LDA predicts that RuNbTi₂N₄ [P6̄m2, no. 187] has a calculated band gap of 0.00 eV.

MACE-MPA-0 (machine-learned potential) gives SnPbHgMgTe₄ [P2/m, no. 10] a bulk modulus of 40 GPa.

PET-OMat-S (machine-learned potential) predicts that WZr₂Ge₆ [C222, no. 21] has a shear modulus (Hill average) of 85.53 GPa, a Young's modulus (Hill average) of 209.0 GPa, a Poisson's ratio (Hill average) of 0.222, a longitudinal speed of sound in a polycrystal of 5.291 km/s, a transverse speed of sound in a polycrystal of 3.162 km/s and an elastic Debye temperature of 402.8 K.

r2SCAN+D3(BJ) gives RuPbO₃ [P2₁/m, no. 11] (under an applied pressure of 6 GPa) a volume of 12.4 Å³/atom.

rev-vdW-DF2 gives mercury(II) chloride (HgCl₂) [R3̄m, no. 166] (at the lattice parameters of CdCl₂) a bulk modulus of 28 GPa.

r2SCAN gives B6NP4As [P3m1] (at 10 GPa) a calculated smallest direct gap of 0.549 eV.

LAK predicts that AlCu₂Ti [P6₃/mmc, no. 194] (remark: doubtful: it includes the strain energy of another functional's geometry) has a formation energy of -0.22 eV/atom.

SevenNet-l3i5 (machine-learned potential) gives Zn₃SrBa₃Cl₁₄ [P31m, no. 157] (remark: without LO-TO splitting) a highest zone-center phonon of 271 cm-1.

MS0 predicts that HfBe₂ [P6/mmm, no. 191] has a volume of 12.9 Å³/atom.

PBEsol gives Fe6InSb [P4/mmm] (+2.4% biaxial strain in the (001) plane) an energy relative to the unstrained cell of 5.643 meV/atom and a mean in-plane stress, positive in tension of 2.396 GPa.

PBEsol gives Sc₂MgGeO₆ [R3, no. 146] (at the lattice parameters of MgSc₂HfO₆) a bulk modulus of 116 GPa.

HSE06 predicts that BaPb2Te3 [P-3m1] has a calculated band gap of 1.79 eV.

MN15-L predicts that CrFe5Al4 [P4/mmm] (+2.25% uniaxial strain along [001]) (remark: doubtful) has a density of states within about 0.2 eV of the Fermi level of 1.044 states/eV per atom, a spin polarisation near the Fermi level of -70.84 % and a largest spin moment on one atom of 2.946 μB.

LDA gives PtTaTe₅ [Cmcm, no. 63] (under biaxial strain of +3% in the (010) plane) a calculated band gap of 0.00 eV.

vdW-DF predicts that carbon disulphide (CS₂) [P4₂/mnm, no. 136] (under biaxial strain of +1.5% in the (001) plane) (remark: doubtful) has a hole mass (harmonic mean over directions) of 1.065 m_e.

PET-MAD-S 1.6 (machine-learned potential) predicts that W₂Ta₅ [R3̄m, no. 166] (remark: without LO-TO splitting) has a highest zone-center phonon of 151 cm-1.

PBEsol gives Bi2S3 [P31c] an electron effective mass of 0.22 m_e. Experimentally, Bi2S3 (Pnma) has an electron mass of 0.76 m_e (polycrystal, 3.4e+19 carriers per cm³, 295 K).

r2SCAN gives cubic NbBaO₃ (under an applied pressure of 2 GPa) a bulk modulus of 194 GPa.

LAK gives Ba3Sc2O7 [I4/mmm] (remark: doubtful: the average over energy may be far from the value at the Fermi level itself, and can even change the other way) a density of states within about 0.4 eV of the Fermi level of 0.986 states/eV per atom.

EAM (force field) gives AlNi₂Ta₂ [P4/mbm, no. 127] a volume of 14.8 Å³/atom.

PBEsol predicts that Ni₂FeTa [Amm2, no. 38] has a formation energy of -0.27 eV/atom.

rev-vdW-DF2 gives PbHgCu₂S₄ [I4̄2m, no. 121] a density of states within about 0.2 eV of the Fermi level of 0.279 states/eV per atom.

r2SCAN gives Cu₂Au₃ [R3̄m, no. 166] a calculated band gap of 0.00 eV.

PBEsol gives Pb4Sn2S3Te3 [P3m1] a volume of 28.6 Å³/atom.

r2SCAN predicts that Al₂Ti [I4₁/amd, no. 141] (under biaxial strain of -0.8% in the (100) plane) has a density of states within about 0.4 eV of the Fermi level of 0.411 states/eV per atom, an energy relative to the unstrained cell of 1.723 meV/atom and a mean in-plane stress, positive in tension of -1.997 GPa.

optB86b-vdW gives IrAg₂Cl₆ [R3̄, no. 148] a volume of 22.2 Å³/atom.

PBEsol gives copper indium diselenide (CuInSe₂) [C2/m, no. 12] a formation energy of -0.27 eV/atom. As measured, CuInSe2 (I-42d) has a formation enthalpy of -200 kJ/mol, or -0.52 eV/atom.

PBEsol predicts that Zn₃Pt₂Nd [P6/mmm, no. 191] has a volume of 17.3 Å³/atom.

PBEsol predicts that Cu₂AgSb₄ [R3̄m, no. 166] has a volume of 21.8 Å³/atom.

SCAN+rVV10 gives BiAlCa₂O₆ [R3, no. 146] (remark: doubtful) a formation energy of -2.56 eV/atom.

GLLB-SC predicts that SnPb₂SiAs₄ [I4̄, no. 82] has an electron effective mass of 0.47 m_e.

PBEsol gives Al₅Ru₂Co₂Rh [P4/mmm, no. 123] an elastic constant C44 of 131.3 GPa, a Poisson's ratio (Hill average) of 0.261, a longitudinal speed of sound in a polycrystal of 6.977 km/s, a transverse speed of sound in a polycrystal of 3.968 km/s and an elastic Debye temperature of 566.6 K.